Within PBE+D3(BJ), TiS2 in P-3m1 is found to have a cell volume per atom of 17.9 Å3/atom. Experimentally, TiS2 (P-3m1) has a volume of 18.96 Å³/atom (diffraction).

Within GGA-PBE, the rhombohedral AlInHgO4(11-20) surface in R3m, rhombohedral (5.0 Å thick layer) is found to have a surface energy of 0.49 J/m2.

Within GGA-PBEsol, LiTaO3 in Cmcm is found to have an a-axis length of 6.589 Å, a b of 7.527 Å and a unit-cell edge length c of 5.635 Å.

Within GGA-PBE, the orthorhombic MoWTa(010) surface in Fmm2, orthorhombic (11.5 Å thick layer) is found to have a mean nearest-neighbor separation of 2.734 Å, a slab thickness between the outermost nuclei of 9.263 Å and a min. internuclear distance of 2.693 Å.

Within r²SCAN, the rhombohedral Cd5S3SeTe(11-20) surface in R3m, rhombohedral (6.4 Å thick layer) is found to have a conduction band minimum below the vacuum level of 3.91 eV.

A nanosheet of orthorhombic Sb2Se3 in Pnma, orthorhombic (2-layer slab) was studied in PBE+D3(BJ) (remark: doubtful), where its average electron effective mass equals 0.19 m₀.

Within r²SCAN, Te_Se (site 3 of 5) in trigonal Hg3Cd3SSe5 in P3m1, trigonal (substituted fraction x = 1/15) is found to have a ΔE_sub of 0.49 eV.

Within MS2, the rhombohedral AlIn4P4As(11-20) surface in R3m, rhombohedral (6.2 Å thick layer) (remark: doubtful: it includes the strain energy of another functional's geometry) is found to have a surface energy of 0.72 J/m2.